[HSE] SnGe2Si4 in C2, B replacing Si (site 2 of 8), 1 in 16: theoretical largest energy gap near the Fermi level = 0.224 eV, theoretical energy separation between the highest filled and lowest empty states = 0.000 eV
[MVS] Sr3SeTe2 in P-3m1, neutral Sr vacancy defect (next to 3 Se and 3 Te), 24-atom cell: theoretical largest energy gap near the Fermi level = 2.696 eV, theoretical energy separation between the highest filled and lowest empty states = 0.000 eV
[LAK] B20 RuGe in P213, Os replacing Ru, 1 in 16: theoretical largest energy gap near the Fermi level = 0.245 eV, theoretical energy separation between the highest filled and lowest empty states = 0.245 eV; vs measured: undoped RuGe (B20 cubic, P213): band gap 0.15 eV (ceramic, electrical resistivity)
[r2SCAN+D3(BJ)] Cd2GeAs4 in Pnma (remark: doubtful: the k-points may have missed a band edge, or a crossing of bands): theoretical largest energy gap near the Fermi level = 0.559 eV, theoretical energy separation between the highest filled and lowest empty states = 0.559 eV
[HISS] chalcopyrite silver aluminum selenide in I-42d: theoretical largest energy gap near the Fermi level = 2.864 eV, theoretical energy separation between the highest filled and lowest empty states = 2.864 eV; vs measured: band gap 2.55 eV
[DD-r2SCANH] ZnPS3 in R-3: theoretical largest energy gap near the Fermi level = 3.703 eV, theoretical energy separation between the highest filled and lowest empty states = 3.703 eV; vs measured: ZnPS3 (C2/m): band gap 3.5 eV
[r²SCAN] AgZn2AlS4 in I-42m: theoretical largest energy gap near the Fermi level = 2.422 eV, theoretical energy separation between the highest filled and lowest empty states = 2.422 eV
[r²SCAN] Sr4HgPb2 in R-3m, K replacing Sr (7-fold site), 1 in 16: theoretical largest energy gap near the Fermi level = 0.310 eV, theoretical energy separation between the highest filled and lowest empty states = 0.000 eV
[HSE] Rb3OI in P63/mmc, neutral Rb vacancy defect, 30-atom cell: theoretical largest energy gap near the Fermi level = 1.276 eV, theoretical energy separation between the highest filled and lowest empty states = 0.441 eV, total magnetic moment per cell = 1 μB, highest spin moment of any atom = 0.480 μB
[r2SCAN+rVV10] W3MoSe3Te5 in Cm: theoretical largest energy gap near the Fermi level = 0.891 eV, theoretical energy separation between the highest filled and lowest empty states = 0.891 eV
[DD-r2SCANH] In2Al4P3As3 in P3m1, Ga replacing In (next to 3 As and 1 P), 1 in 8: theoretical largest energy gap near the Fermi level = 1.979 eV, theoretical energy separation between the highest filled and lowest empty states = 1.979 eV
[DD-RSH-CAM] CuBS2 in I-42d, Se replacing B, 1 in 10 (remark: doubtful): theoretical largest energy gap near the Fermi level = 0.945 eV; vs measured: undoped CuBS2 (I-42d): band gap 3.61 eV (powder, UV-Vis diffuse reflectance)
[HSE] Zn2AlNO2 in Cmc21, Ga substituting for Al, 1 in 6: theoretical largest energy gap near the Fermi level = 3.200 eV, theoretical energy separation between the highest filled and lowest empty states = 3.200 eV
[WC] LaTl2P2S7 in C2/m: theoretical largest energy gap near the Fermi level = 2.016 eV, theoretical energy separation between the highest filled and lowest empty states = 2.016 eV
[HISS] RuAl2 in Fddd (remark: doubtful: the step to a band edge, which was taken from another method's bands, may not hold here): theoretical largest energy gap near the Fermi level = 0.757 eV, theoretical energy separation between the highest filled and lowest empty states = 0.757 eV; vs measured: band gap 0.3 eV (polycrystal, 95% dense, Arrhenius fit of resistivity above 500 K)
[PBE0] NaYO2 (sodium yttrium oxide) in C2/c: theoretical largest energy gap near the Fermi level = 6.706 eV, theoretical energy separation between the highest filled and lowest empty states = 6.706 eV
[HSE] MgB4 (magnesium tetraboride) in Pnma, Br replacing B (5-fold site), 1 in 32: theoretical largest energy gap near the Fermi level = 1.030 eV, theoretical energy separation between the highest filled and lowest empty states = 1.030 eV
[vdW-DF2] AgCd2AlS4 in I-42m: theoretical largest energy gap near the Fermi level = 1.255 eV, theoretical energy separation between the highest filled and lowest empty states = 1.255 eV
[HSE] ZrSeTe, neutral Zr vacancy defect in a sheet, 36-atom cell: theoretical largest energy gap near the Fermi level = 1.119 eV, theoretical energy separation between the highest filled and lowest empty states = 1.119 eV
[HISS] Ba2LaRuO6 in P-1, neutral O vacancy (site 2 of 3), 30-atom cell (remark: not the ground state; doubtful): theoretical largest energy gap near the Fermi level = 1.286 eV
[HISS] Ga3AlN3P in R3m: theoretical largest energy gap near the Fermi level = 1.470 eV, theoretical energy separation between the highest filled and lowest empty states = 1.470 eV
[revPBE0] SnGe3O8 in P2/m, neutral Ge vacancy (site 1 of 2), 48-atom cell (remark: doubtful): theoretical largest energy gap near the Fermi level = 1.084 eV
[HSE] InGa7P5As3 in Pm, N replacing P (site 1 of 5), 1 in 10: theoretical largest energy gap near the Fermi level = 0.408 eV, theoretical energy separation between the highest filled and lowest empty states = 0.408 eV
[CAM-B3LYP] Cu2HgSnSe4 in Pmn21, Pb replacing Sn, 1 in 4: theoretical largest energy gap near the Fermi level = 2.273 eV, theoretical energy separation between the highest filled and lowest empty states = 2.273 eV; vs measured: undoped Cu2HgSnSe4 (stannite, I-42m): band gap 0.17 eV (300 K, direct)
[HSE] Cu3Nb2O8 in P-1, Cl replacing O (site 3 of 4), 12.5% Cl (remark: not the ground state; doubtful): theoretical largest energy gap near the Fermi level = 0.895 eV; vs measured: Cu3Nb2O8 (P-1): band gap 2.5 eV (film, 145 nm, 295 K, UV-vis absorption edge)
[N12] Sc5Al3N8 in P2/m, neutral Sc vacancy (site 2 of 4), 32-atom cell (remark: doubtful: the moment doesn't fit the electron count, so bands are partly filled on this k-mesh): theoretical largest energy gap near the Fermi level = 0.740 eV, theoretical energy separation between the highest filled and lowest empty states = 0.000 eV
[HSE] Cd3AsCl2Br in Pm, neutral Cl vacancy defect (2-fold site), 28-atom cell: theoretical largest energy gap near the Fermi level = 0.845 eV, theoretical energy separation between the highest filled and lowest empty states = 0.792 eV, total magnetic moment per cell = 1 μB, highest spin moment of any atom = 0.146 μB
[PBEsol0] Pb4Sn3Se2Te5 in Cm, neutral Te vacancy defect (site 3 of 5), 42-atom cell (remark: doubtful): theoretical largest energy gap near the Fermi level = 0.618 eV
[r2SCAN+rVV10] CdAl4P4Se in R3m, S replacing Se, 1 in 4: theoretical largest energy gap near the Fermi level = 1.896 eV, theoretical energy separation between the highest filled and lowest empty states = 1.896 eV
[HSEsol] Hf3ZrS6Se2 in Pm, neutral Hf vacancy defect (site 3 of 3), 24-atom cell: theoretical largest energy gap near the Fermi level = 1.558 eV, theoretical energy separation between the highest filled and lowest empty states = 1.558 eV
[r2SCAN+D3(BJ)-ATM] YAlO3 (yttrium orthoaluminate) in Pnma, Ga replacing Al, 1 in 8: theoretical largest energy gap near the Fermi level = 6.318 eV, theoretical energy separation between the highest filled and lowest empty states = 6.318 eV
[DD-r2SCANH] Ag2GeS3 in Cm: theoretical largest energy gap near the Fermi level = 1.880 eV, theoretical energy separation between the highest filled and lowest empty states = 1.880 eV; vs measured: Ag2GeS3 (Cmc21): band gap 1.98 eV (optical absorption edge)